Computed values

| formula | symmetry | case | method | remark | result | expt. |
|---|---|---|---|---|---|---|
| kyawthuite (BiSbO4) | - | - | HSE06+D3 | - | unit-cell edge length a 11.931 Å; b-axis length 4.869 Å; cell length c 5.422 Å; lattice angle β 105.69 ° | b = 4.889 Å (powder XRD, on the paper's own axes) |
| PbB4O7 | #31 | - | BLYP | - | E_f -2.3 eV/atom | formation enthalpy -2858 kJ/mol, or -2.468 eV/atom (298 K) |
| perovskite SrGeO3 | - | - | r2SCAN0 | - | incompressibility 215 GPa | bulk modulus 203 GPa (powder, synchrotron X-ray diffraction at 22-55 GPa) |
| GaBr3 | P21/c | - | HSE | - | computed band-gap energy 4.8 eV | - |
| monoclinic Bi3FeMo2O12 | - | - | HSE | - | unit-cell edge length a 16.948 Å; b-axis length 11.756 Å; cell length c 5.284 Å; lattice angle β 107.36 ° | - |
| cubic Hf3N4 | #220 | - | vdW-DF-cx | - | elastic stiffness coefficient c33 475 GPa; elastic stiffness coefficient c44 146 GPa; elastic stiffness coefficient c66 146 GPa | - |
| tetragonal Na3SbS4 | P-421c | - | revPBE+D3 | - | E_f -0.9 eV/atom | - |
| B20 OsSi | - | - | rev-vdW-DF2 | - | E_f -0.3 eV/atom | formation enthalpy -65.2 kJ/mol (298 K) |
| hexagonal close-packed Zn | - | - | AM05 | - | volume per atom 14 Å3/atom | volume 15.21 Å³/atom (diffraction) |
| Cr3Si-type Mo3Si | - | - | vdW-DF3-opt2 | - | volume per atom 15 Å3/atom | volume 14.58 Å³/atom (diffraction) |
| Ba2BiInS5 | #36 | - | revPBE | - | computed band-gap energy 1.6 eV | band gap 1.55 eV |
| CsLiSO4 | #62 | - | BLYP | - | unit-cell edge length a 9.168 Å; b-axis length 5.570 Å; cell length c 9.749 Å | a = 8.809, b = 5.449, c = 9.444 Å (diffraction, on the paper's own axes) |
| BaAl4Se7 | Pc | - | vdW-DF3-opt2 | - | unit-cell edge length a 7.654 Å; b-axis length 6.522 Å; cell length c 14.674 Å; lattice angle β 121.25 ° | - |
| BaEu2ZnO5 | #62 | - | HSE | - | E_f -2.6 eV/atom | - |
| double perovskite Ca2AlTaO6 | - | on the r2SCAN+rVV10 structure | r²SCAN | of the electrons alone, at long wavelengths | refr. index 2.00; birefringence 0.0145 | - |
| rock-salt BaSe | Fm-3m | - | revPBE+D3 | - | Γ-point TO mode frequency 109 1/cm | zone-centre TO phonon 100 cm⁻¹ |
| Ag5IO6 | R-3c | on the r2SCAN structure | LAK | - | computed minimum direct band gap 0.54 eV | band gap 1.4 eV (optical) |
| K2Hg(CN)4 | #227 | - | r2SCAN+D4 | - | incompressibility 18 GPa | - |
| LiInS2 | Pna21 | - | vdW-DF-cx | - | unit-cell edge length a 6.916 Å; b-axis length 8.070 Å; cell length c 6.516 Å | a = 6.887, b = 8.05, c = 6.474 Å (diffraction, on the paper's own axes) |
| CsGdZnTe3 | #63 | - | vdW-DF3-opt2 | - | unit-cell edge length a 4.407 Å; b-axis length 16.609 Å; cell length c 11.680 Å | a = 4.416, b = 16.715, c = 11.699 Å (153 K, diffraction, on the paper's own axes) |
| AlB2-type ZrB2 | #191 | - | rev-vdW-DF2 | - | incompressibility 243 GPa | bulk modulus 218 GPa |
| Sc5Sn3 | #193 | - | vdW-DF2 | - | unit-cell edge length a 8.579 Å; cell length c 6.218 Å | a = 8.35, c = 6.055 Å (diffraction) |
| NaV2O5 | #59 | - | r2SCAN+rVV10 | - | energy required to separate the solid into free neutral atoms 5.76 eV/atom | - |
| β-CdP2 | P43212 | - | RPBE | - | static εr 12 | - |
| CaCuP2O7 | P21/c | - | RPBE | - | volume per atom 13 Å3/atom | volume 11.77 Å³/atom (diffraction) |
| Cr5Si3 | I4/mcm | - | HSEsol | - | E_f -0.1 eV/atom | formation enthalpy -280 kJ/mol (298 K) |
| WOCl4 | #79 | - | r²SCAN | - | E_f -1.4 eV/atom | formation enthalpy -671.1 kJ/mol (298.15 K) |
| GdNi | Cmcm | - | optB88-vdW | - | unit-cell edge length a 3.734 Å; b-axis length 10.291 Å; cell length c 4.217 Å | a = 3.764, b = 10.329, c = 4.242 Å (diffraction, on the paper's own axes) |
| Ba2GdNbO6 | #87 | - | DFT-LDA | - | magnetic moment 0.7 μB per atom | - |
| YAB (YAl3(BO3)4) | - | - | LAK, Reuss's bound, as under hydrostatic pressure | - | incompressibility 196 GPa | - |
| Lu5Si3 | P63/mcm | - | r²SCAN | - | energy required to separate the solid into free neutral atoms 5.20 eV/atom | - |
| orthorhombic Ag2SO4 | #70 | - | LAK | - | E_f -1.1 eV/atom | formation enthalpy -715 kJ/mol (orthorhombic, 298 K) |